| compound | symmetry | functional | average volume per atom [Å³/atom] | expt. |
|---|---|---|---|---|
| HgB18As4P16 | P-42m | DFT (r2SCAN) | 12.9 | - |
| Rb₂Sr₂TiNb₂O₁₀ | Ccc2, No. 37 | DFT (r2SCAN) | 14.2 | - |
| WOTe₇Cl₅ | Pcca, No. 54 | r²SCAN+rVV10 | 29.5 | - |
| C-type lanthanum oxide | - | hybrid DFT (HSE06) | 18.3 | volume = 18.62 Å³/atom (diffraction) |